Simulation summary

Calculations on boron orthophosphate in P1 ((001) biaxial strain, ε = -2%) with PET-MAD-S 1.6 (machine-learned potential) yield a volume of 10 Å³/atom. In the lab, unstrained BPO4 (P3121) shows a volume of 9.48 Å³/atom (diffraction).
With MACE-MPA-0 (machine-learned potential), we obtain for InAlO₃ in R32 (-2.25% biaxial strain in (112̄0), no Poisson relaxation) an energy relative to the unstrained cell of 14.98 meV/atom and a mean in-plane stress, positive in tension of -10.40 GPa.
Calculations on Cs₂Pb₂Br₃I₃ in Pmmm with PBEsol (remark: doubtful: it includes the strain energy of another functional's geometry) yield a formation energy of -1.3 eV/atom.
Calculations on antifluorite dimagnesium stannide in Fm3̄m with PBEsol yield a formation energy of -0.2 eV/atom. In experiments on Mg2Sn (Fm-3m), the formation enthalpy is -76.57 kJ/mol (antifluorite, 300 K).